formula, space group, system, method, remark, result, lab value
BaSi, Cmcm, +3% biaxial strain in the (001) plane, DFT (PBEsol), -, mean density of states in a window of roughly ±0.2 eV centred on E_F 0.409 states/eV per atom; E_strain 12.85 meV atom⁻¹; half-trace of the in-plane stress tensor (compression negative) 2.172 GPa, -
Ag2PbGeO4, P-3m1, external pressure of 6 GPa, DFT-LDA, -, mean density of states in a window of roughly ±0.2 eV centred on E_F 0.352 states/eV per atom, -
HfTaNb2Si4, Pmmm, at 5 GPa, PW91, -, mean density of states in a window of roughly ±0.2 eV centred on E_F 0.461 states/eV per atom, -
NiAs-type MoN, P6_3/mmc, external pressure of 10 GPa, PW91, -, mean density of states in a window of roughly ±0.2 eV centred on E_F 0.475 states/eV per atom; mean magnitude of the group velocity on the Fermi surface 6.844 10⁵ m/s, -
MoTiTe4, P4/mmm, "+1.5% biaxial strain in the (001) plane, other dimensions held", vdW-DF-cx, -, mean density of states in a window of roughly ±0.2 eV centred on E_F 1.126 states/eV per atom; spin polarization ratio near the Fermi energy 6.19 %; highest spin moment of any atom 1.384 μB, -
PtCoGeSi, Pm, -, DFT (PBE), -, mean density of states in a window of roughly ±0.2 eV centred on E_F 0.251 states/eV per atom, -
LaMnSi2, Cmcm, "(100)-plane biaxial strain: -3%, cell clamped out of plane", DFT (PBEsol), -, mean density of states in a window of roughly ±0.2 eV centred on E_F 0.461 states/eV per atom; spin polarization ratio near the Fermi energy -18.09 %; highest spin moment of any atom 1.743 μB; half-trace of the in-plane stress tensor (compression negative) -9.302 GPa, "LaMnSi2 (Cmcm): ordered moment = 2.07 μB (for Mn, give or take 0.19, at 2 K, by neutron diffraction, on a powder)"
LaPd2P2, I4/mmm, "biaxial ε_∥ = +1.2%, (001) plane", r2SCAN meta-GGA, -, mean density of states in a window of roughly ±0.2 eV centred on E_F 0.296 states/eV per atom; E_strain 2.598 meV atom⁻¹; half-trace of the in-plane stress tensor (compression negative) 2.063 GPa, -
TiRh2Al, P4/mmm, -, DFT (PBE), -, mean density of states in a window of roughly ±0.2 eV centred on E_F 0.844 states/eV per atom; mean magnitude of the group velocity on the Fermi surface 2.897 10⁵ m/s, -
IrPtSi2, P21/m, "+1.5% biaxial strain in the (001) plane, other dimensions held", DFT (PBE), -, mean density of states in a window of roughly ±0.2 eV centred on E_F 0.146 states/eV per atom; E_strain 9.280 meV atom⁻¹; half-trace of the in-plane stress tensor (compression negative) 6.427 GPa, -
TaNbN2, Pmm2, -, DFT (PBE), -, mean density of states in a window of roughly ±0.2 eV centred on E_F 0.058 states/eV per atom; Voigt–Reuss–Hill shear modulus 228.4 GPa; E_Hill 555.5 GPa; VRH Poisson's ratio 0.216; aggregate compressional wave velocity V_P 7.420 km/s; transverse wave speed c_T in a polycrystalline solid 4.465 km/s, -
LiNiO2, C2/m, external pressure of 10 GPa, LAK, -, mean density of states in a window of roughly ±0.2 eV centred on E_F 0.526 states/eV per atom; mean magnitude of the group velocity on the Fermi surface 1.835 10⁵ m/s; spin polarization ratio near the Fermi energy 100 %; highest spin moment of any atom 0.965 μB, -
MgSn2CdS4, Cmmm, external pressure of 4 GPa, r2SCAN meta-GGA, -, mean density of states in a window of roughly ±0.2 eV centred on E_F 0.130 states/eV per atom, -
ZrPd4AuZn2, R-3m, -, DFT-LDA, -, mean density of states in a window of roughly ±0.2 eV centred on E_F 0.555 states/eV per atom, -
ZrCo2, Fd-3m, -, revTPSS, -, mean density of states in a window of roughly ±0.2 eV centred on E_F 1.225 states/eV per atom, -
GaBC, P-6m2, -, AM05, -, mean density of states in a window of roughly ±0.2 eV centred on E_F 0.269 states/eV per atom; mean magnitude of the group velocity on the Fermi surface 7.541 10⁵ m/s, -
Sb4Se2STe3, Cm, "biaxial ε_∥ = +3%, (010) plane", DFT (PBEsol), "doubtful: the average over energy may be far from the value at the Fermi level itself, and can even change the other way", mean density of states in a window of roughly ±0.2 eV centred on E_F 0.158 states/eV per atom, -
MnFeAlSb, P2_1, +1.5% uniaxial strain parallel to [001], DFT (PBE), -, "mean density of states in a window of roughly ±0.2 eV centred on E_F 0.782 states/eV per atom; spin polarization ratio near the Fermi energy -51.93 %; highest spin moment of any atom 2.436 μB; E_strain 1.465 meV atom⁻¹; uniaxial stress (+ tensile, − compressive) 2.166 GPa", -
CoCuSi2, Pmn2_1, "biaxial ε_∥ = -1.5%, (100) plane", DFT (PBEsol), -, mean density of states in a window of roughly ±0.2 eV centred on E_F 0.358 states/eV per atom, -
NiAgCu2, R3m, -, DFT (PBEsol), -, "mean density of states in a window of roughly ±0.2 eV centred on E_F 0.542 states/eV per atom; mean magnitude of the group velocity on the Fermi surface 5.357 10⁵ m/s; orientationally averaged unscreened plasma frequency 6.067 eV; intraband plasma energy for polarisation parallel to the basal plane 6.198 eV; ħω_p,c 5.797 eV; product of resistivity and electron mean free path, averaged over directions 8.039 10⁻¹⁶ Ω m²", -
MnFe3, P4/mmm, "+3% biaxial strain in the (100) plane, other dimensions held", DFT (PBEsol), -, mean density of states in a window of roughly ±0.2 eV centred on E_F 1.001 states/eV per atom; mean magnitude of the group velocity on the Fermi surface 2.568 10⁵ m/s; spin polarization ratio near the Fermi energy 42.63 %; highest spin moment of any atom 2.418 μB; E_strain 28.85 meV atom⁻¹; half-trace of the in-plane stress tensor (compression negative) 13.17 GPa, -
TaInS2, P63/mmc, -, DFT (PBE), -, mean density of states in a window of roughly ±0.2 eV centred on E_F 0.396 states/eV per atom, -
NbWMoSi6, Imm2, -, DFT (PBEsol), -, mean density of states in a window of roughly ±0.2 eV centred on E_F 0.253 states/eV per atom, -
Ag2Cu3NiSn2, Pm, "+3% biaxial strain in the (100) plane, other dimensions held", WC, -, mean density of states in a window of roughly ±0.2 eV centred on E_F 0.404 states/eV per atom, -